First-principles data

With HSEsol, we obtain for cubic Sc<sub>2</sub>GeSe<sub>4</sub> [Fd-3m, cubic] a calculated bandgap energy of 1.20 eV.
Calculations on trigonal CdSb<sub>2</sub>O<sub>6</sub> [P-31m, trigonal] with DFT-HSE06 yield a calculated bandgap energy of 3.53 eV. Measurements on it find an optical gap of 3.48 eV (at an unstated temperature, from a diffuse-reflectance Tauc plot, on a powder).